Computed values

BaAg2Sn2 (I4/mmm, No. 139) by TM (remark: doubtful: the cell isn't fully relaxed) -> atomic volume 26 Å^3/atom; vs experimental value: volume = 26.26 Å³/atom (diffraction)
Li3AgSi2O6 (P2_1, No. 4) by WC -> calculated band-gap energy 2.2 eV
ordered W0.5Mo0.5Pd2 (P4/mmm, No. 123) by PET-OMAD-S (machine-learned potential) -> elastic stiffness c44 115.8 GPa, ν (Hill average) 0.309, polycrystalline P-wave velocity 5.144 km/s, S-wave velocity of the polycrystalline material 2.703 km/s, elastic-constant Debye temperature TD 366.9 K
LuInB2O6 (R-3, No. 148) by r2SCAN -> effective mass of electrons 0.55 m0
Au (R-3m) by PBEsol (remark: without LO-TO splitting) -> highest Γ-point phonon frequency 128 cm⁻¹
Li2SiF6 (P-31m, No. 162) by SevenNet-0+D3(BJ) (machine-learned potential) -> Voigt–Reuss–Hill shear modulus 49.19 GPa, E_Hill 118.3 GPa, elastic stiffness c11 122.7 GPa, elastic stiffness c12 31.59 GPa, elastic stiffness c13 33.48 GPa, elastic stiffness c33 157.2 GPa
ordered Hf0.5Zr0.5O2 (Cmmm, No. 65) by HSE06 -> calculated minimum direct band gap 5.281 eV
Pt5Pd3 (R-3m, No. 166) by EAM (force field) -> minimum optical phonon frequency ω_min at the Γ point (imaginary modes negative) 74.68 cm⁻¹
AgSb3S6 (C2/m) by HISS -> effective mass of electrons 0.43 m0
ilmenite-type NaNbO3 by AM05 -> atomic volume 13 Å^3/atom; vs experimental value: volume = 12.83 Å³/atom (diffraction)
Al2Se3 (R-3c, No. 167) by r2SCAN -> crystal density 4.703 g cm⁻³, mean distance to the closest neighbouring atom 2.521 angstrom, a-axis lattice constant 6.406 angstrom, c lattice constant 17.34 angstrom, average distance from the Al site to its 6 nearest neighbors 2.561 angstrom; vs experimental value: Al2Se3 (defect wurtzite, P63mc): density = 3.91 g/cm³
BaPb3Se4 (Cmmm) by PBEsol (remark: doubtful) -> mean electronic dielectric constant ε∞ 14.50, polarization-averaged long-wavelength refractive index 3.808